Computed values

Crystal; Space group; Case; Theory; Remark; Result; experimental value
titanium(II) bromide; -; nanosheet; DFT-HSE06; -; theoretical smallest direct gap 0.907 eV; -
hexagonal caesium magnesium chloride; P63/mmc, No. 194; -; DFT-PBE; -; "lattice constant a 7.447 Å; lattice constant c 6.259 Å; density 2.912 g/cm³; mean distance to the nearest neighbour 2.760 Å; shortest distance from Cs to its first shell of neighbours 3.728 Å; longest distance from Cs to its first shell of neighbours 3.899 Å"; a = 7.269, c = 6.187 Å, density 3.09 g/cm³ (hexagonal, CsNiCl3 type, single crystal, X-ray density)
GeInSbS4; I-4m2, No. 119; -; DFT-PBEsol; -; volume 21.7 Å³ per atom; -
CuInO; Aem2, No. 39; -1.5% [100] uniaxial strain; DFT-r2SCAN; -; density of states within about 0.4 eV of the Fermi level 0.159 states/eV per atom; -
AgAuO; P4/mmm; at 2.5 GPa; PBE+D3(BJ); -; "density of states within about 0.2 eV of the Fermi level 0.232 states/eV per atom; mean Fermi velocity 7.754 10⁵ m/s"; -
B2 FeCo; Pm-3m, No. 221; P = 1.5 GPa; DFT-PBEsol; -; volume 11.0 Å³ per atom; FeCo (Pm-3m) at ambient pressure: volume 11.66 Å³/atom (diffraction)
AlCuPt6; P4/mmm, No. 123; -; DFT-r2SCAN; doubtful: it includes the strain energy of another functional's geometry; formation energy -0.41 eV per atom; -
NbTiN2; C2/m, No. 12; ε_biax = -3% in the (001) plane, all other strains zero; DFT-PBEsol; -; "density of states within about 0.4 eV of the Fermi level 0.397 states/eV per atom; energy relative to the unstrained cell 44.55 meV/atom; mean in-plane stress, positive in tension -25.45 GPa"; -